rhombohedral CaPb₂RuO₆ (R3̄) was studied in r2SCAN, where its volume equals 14 Å³/atom.
monoclinic Sr₃Pa₂MgP₆ (C2/m) was studied in r²SCAN+rVV10, where its calculated band gap equals 1.2 eV.
monoclinic Ag(NO₃)₂ (silver dinitrate) (C2/c) was studied in r²SCAN+rVV10, where its electrons per atom (filled shells, Ag 4d) equals 9.5, its band centre from the valence band top (filled shells, Ag 4d) equals -2.86 eV, its electrons per atom (filled shells, N 2p) equals 1.8, its band centre from the valence band top (filled shells, N 2p) equals -8.51 eV, its electrons per atom (filled shells, O 2p) equals 4.4 and its band centre from the valence band top (filled shells, O 2p) equals -4.02 eV.
Within r2SCAN, monoclinic Ca₃PaPu₂N₆ (C2/m) is found to have a plasma frequency of 0.73 eV, a rms Fermi velocity of 0.93 ×10⁵ m/s, a resistivity times mean free path of 96.9 ×10⁻¹⁶ Ω m², a lowest plasma frequency of 0.57 eV, a highest plasma frequency of 0.97 eV and a resistivity times mean free path along best axis of 59.1 ×10⁻¹⁶ Ω m².
Ba4Pd (P2/m) was studied in r²SCAN+rVV10, where its electrons per atom (filled shells, Ba 5p) equals 6.0, its band centre from the Fermi level (filled shells, Ba 5p) equals -14.51 eV, its electrons per atom (filled shells, Pd 4d) equals 9.7 and its band centre from the Fermi level (filled shells, Pd 4d) equals -3.10 eV.
Within r2SCAN, tetragonal Y₂ZrIn₃ (P4/mmm) is found to have an absorption of a small sphere in water (400 to 700 nm) of 15 μm²/μm³ and an absorption of a small sphere in water (700 to 1350 nm) of 6.8 μm²/μm³.
SrHfSi2O7 (P21/c) was studied in r2SCAN, where its bulk over shear modulus equals 1.93, its longitudinal sound speed equals 6.16 km/s, its transverse sound speed equals 3.41 km/s, its mean sound speed equals 3.80 km/s, its Debye temperature equals 478 K and its minimum lattice thermal conductivity equals 1.3 W/(m K).
orthorhombic SmRh₂Sn₄ (Pnma) was studied in r2SCAN, where its mean Bader basin volume (Sm) equals 19.1 Å³, its mean Bader basin volume (Rh) equals 21.1 Å³ and its mean Bader basin volume (Sn) equals 21.7 Å³.
triclinic MgFe₄(PO₄)₄ (P1̄) was studied in r²SCAN+U, where its mean Bader charge (Mg) equals 1.79 e, its mean Bader charge (Fe) equals 1.73 e, its mean Bader charge (P) equals 3.89 e and its mean Bader charge (O) equals -1.52 e.
Within r²SCAN+rVV10, C13H13BrO3 (Cc) is found to have an energy above hull of 243 meV/atom, a cohesive energy of 4.87 eV/atom and a density of 1.77 g/cm³.
Within r2SCAN, orthorhombic Ni₂RhS₄ (Imma) is found to have a resistivity times mean free path along worst axis of 28.9 ×10⁻¹⁶ Ω m² and a spin polarisation of current of -30 %.
monoclinic Y₂IrO₆ (P2₁/c) was studied in r²SCAN shifted to the HSE06 gap, where its refractive index at long wavelengths equals 2.42, its electronic permittivity equals 5.86, its refractive index at 589 nm equals 3.08, its birefringence at long wavelengths equals 0.054, its birefringence at 589 nm equals 0.508 and its onset of direct absorption at 1 per μm equals 1.97 eV.
Within r2SCAN, orthorhombic TlFe₂S₂ (Cmcm) is found to have a bulk modulus of 47 GPa.
Within r2SCAN, cubic Ce₆Pd₆P₁₇ (I4̄3m) is found to have a volume of 19 Å³/atom. When it is measured, the volume is 19.05 Å³/atom (diffraction).
Within r2SCAN, tetragonal BaRhAuP (P4/nmm) is found to have a permittivity at 633 nm (ε1) of -1.1 and a permittivity at 633 nm (ε2) of 8.9.
orthorhombic Sr₃Ir (Cmcm) was studied in r²SCAN+rVV10, where its shear modulus equals 13.3 GPa, its Young's modulus equals 33.7 GPa, its Poisson ratio equals 0.26, its density equals 5.28 g/cm³, its hydrostatic bulk modulus equals 21.9 GPa and its universal anisotropy index equals 0.66.